Computed values

crystal & symmetry & functional & remark & result & experiment \\
\hline
Tl6SI4 & P4/mnc & rVV10 & - & calculated electronic band gap 1.4 eV & band gap = 2.04 eV \\
1T-TiS2 & P-3m1 & r²SCAN+D3 & - & cell length a 3.404 Å; unit-cell edge length c 5.698 Å & a = 3.407, c = 5.695 Å (CdI2 type, single crystal, X-ray diffraction) \\
Heusler MnRu2Ge & - & HSE06+D3 & - & cell length a 5.908 Å & a = 5.985 Å (L21, 298 K) \\
Fe2MgO4 & Imma & r²SCAN+D4 & - & spin magnetic moment of Fe 3.79 μ_B & Fe2MgO4 (spinel, Fd-3m): ordered moment = 3.89 μB (for Fe, Fe3+ on tetrahedral A site, 14 mol% Mg on A sites, neutron diffraction) \\
InNaSe2 & R-3m & AM05 & - & atomic volume 24 Å³ per atom & volume = 23.79 Å³/atom (diffraction) \\
NaSmP2S6 & P21/c & r²SCANh & 4f levels left out & calculated electronic band gap 3.8 eV & - \\
half-Heusler PtYSb & - & r²SCAN & - & atomic volume 24 Å³ per atom & volume = 23.05 Å³/atom (diffraction) \\
cubic AlP & - & r²SCAN & - & E_f -0.7 eV/atom & formation enthalpy = -166.5 kJ/mol (single crystal, 298 K) \\